Computed values

| Crystal | Space group | expt. | Theory | Remark | Result |
|---|---|---|---|---|---|
| Cd$_{3}$Zn$_{4}$Te$_{7}$ | #160 | - | PET-OMat-S (machine-learned potential) | - | elastic stiffness coefficient c$_{44}$ 15.25 GPa; ν$_{VRH}$ 0.304; isotropic aggregate V$_{P}$ 3.315 km s⁻¹; polycrystalline transverse sound velocity 1.760 km s⁻¹; Debye temperature from elastic constants 183.7 K |
| ordered Ti$_{0.25}$Hf$_{0.25}$Zr$_{0.5}$ | #123 | - | PET-OMat-S (machine-learned potential) | - | heat of formation 0.08 eV/atom |
| TiPH | #216 | - | DFT (r2SCAN) | - | heat of formation -0.21 eV/atom |
| cobalt disilicide | #140 | CoSi2 (Fm-3m): volume 12.87 Å³/atom (diffraction) | DFT (LDA) | - | atomic volume 11.7 Å^3/atom |
| MnFe$_{3}$Ni$_{2}$Ge$_{2}$ | #69 | - | MACE-MPA-0 (machine-learned potential) | - | polycrystalline transverse sound velocity 2.507 km s⁻¹; Debye temperature from elastic constants 364.7 K |
| PtGeS$_{2}$Se | #12 | - | rVV10 | - | heat of formation -0.39 eV/atom |
| Ge$_{4}$Sn$_{3}$C | #6 | - | MS-B86bl | doubtful: it includes the strain energy of another functional's geometry | heat of formation 0.35 eV/atom |
| SnPb$_{3}$STe$_{2}$Se | #6 | - | DFT (PBEsol) | - | avg. distance from Te to its 6 NNs 3.183 angstrom; avg. distance from Se to its 6 NNs 3.063 angstrom |
| TiZrIn | #194 | - | MS1 | - | atomic volume 20.2 Å^3/atom |
| K$_{2}$S$_{2}$O$_{5}$ | #11 | - | DFT (PBEsol) | - | direction-averaged optical dielectric constant 2.490; direction-averaged n(0) 1.578 |
| ordered Ga$_{0.5}$Al$_{0.5}$P | #11 | - | DFT (r2SCAN) | - | atomic volume 20.7 Å^3/atom |
| Cu3In | I4/mmm | - | DFT (r2SCAN) | - | unit-cell parameter a 3.850 angstrom; c lattice constant 7.457 angstrom; theoretical density 9.177 g/cc; mean nearest-neighbour distance 2.680 angstrom |